{"compound": "hexagonal molybdenum monophosphide", "space_group": "P63/mmc", "system": "(0001) plane strained biaxially by +1%", "method": "PBEsol", "remark": "without LO-TO splitting", "maximum zone-center phonon frequency (no LO-TO splitting) [cm⁻¹]": 458, "expt.": "unstrained MoP (P-6m2): highest zone-centre phonon 409 cm⁻¹ (single crystal, Raman at room temperature)"}
{"compound": "YAgSe2", "space_group": "P-421m", "method": "SevenNet-0 (machine-learned potential)", "remark": "without LO-TO splitting", "maximum zone-center phonon frequency (no LO-TO splitting) [cm⁻¹]": 177}
{"compound": "RuIr6Ni", "space_group": "P4/mmm", "method": "PBEsol", "remark": "without LO-TO splitting", "maximum zone-center phonon frequency (no LO-TO splitting) [cm⁻¹]": 233}
{"compound": "monoclinic CdGaSiN3", "space_group": "Cc", "method": "MACE-MPA-0 (machine-learned potential)", "remark": "without LO-TO splitting", "maximum zone-center phonon frequency (no LO-TO splitting) [cm⁻¹]": 799}
{"compound": "Ca2PtNiO6", "space_group": "R-3", "method": "MACE-MPA-0 (machine-learned potential)", "remark": "without LO-TO splitting", "maximum zone-center phonon frequency (no LO-TO splitting) [cm⁻¹]": 602}
{"compound": "tetragonal Mn5B2Ga", "space_group": "I4/mcm", "method": "SevenNet-0 (machine-learned potential)", "remark": "without LO-TO splitting", "maximum zone-center phonon frequency (no LO-TO splitting) [cm⁻¹]": 598}
{"compound": "Nb6MnMg", "space_group": "Pm-3", "method": "HSE06", "remark": "without LO-TO splitting", "maximum zone-center phonon frequency (no LO-TO splitting) [cm⁻¹]": 343}
{"compound": "rhombohedral Ti2CuAl4", "space_group": "R-3m", "method": "SevenNet-0 (machine-learned potential)", "remark": "doubtful: it relaxed to a cell whose proportions differ from the given one's by over 8%; without LO-TO splitting", "maximum zone-center phonon frequency (no LO-TO splitting) [cm⁻¹]": 348}
{"compound": "KBe4As3", "space_group": "P4/mmm", "method": "PBEsol", "remark": "without LO-TO splitting", "maximum zone-center phonon frequency (no LO-TO splitting) [cm⁻¹]": 557}
{"compound": "hexagonal dimanganese nitride", "space_group": "P63/mmc", "method": "PBEsol", "remark": "without LO-TO splitting", "maximum zone-center phonon frequency (no LO-TO splitting) [cm⁻¹]": 609}
{"compound": "Sr2CuWO6", "space_group": "C2/m", "method": "SevenNet-l3i5 (machine-learned potential)", "remark": "without LO-TO splitting", "maximum zone-center phonon frequency (no LO-TO splitting) [cm⁻¹]": 774, "expt.": "Sr2CuWO6 (I4/m): highest zone-centre phonon 857 cm⁻¹ (polycrystal, 295 K, Raman)"}
{"compound": "tetragonal MoFe2Ni5", "space_group": "I4/mmm", "method": "r2SCAN", "remark": "doubtful; without LO-TO splitting", "maximum zone-center phonon frequency (no LO-TO splitting) [cm⁻¹]": 288}
{"compound": "orthorhombic Ag2PtI3Br", "space_group": "Amm2", "method": "PET-OMat-S (machine-learned potential)", "remark": "without LO-TO splitting", "maximum zone-center phonon frequency (no LO-TO splitting) [cm⁻¹]": 220}
{"compound": "monoclinic tetrathiafulvalene (C6H4S4)", "system": "at 8 GPa", "method": "rVV10", "remark": "without LO-TO splitting", "maximum zone-center phonon frequency (no LO-TO splitting) [cm⁻¹]": 3192}
{"compound": "hexagonal TaZnPd6", "space_group": "P-6m2", "method": "PET-OMat-S (machine-learned potential)", "remark": "without LO-TO splitting", "maximum zone-center phonon frequency (no LO-TO splitting) [cm⁻¹]": 219}
{"compound": "tetragonal Mn5Ga2Al", "space_group": "I4/mmm", "method": "r2SCAN", "remark": "not the ground state; doubtful: it relaxed to a cell whose proportions differ from the given one's by over 8%; without LO-TO splitting", "maximum zone-center phonon frequency (no LO-TO splitting) [cm⁻¹]": 288}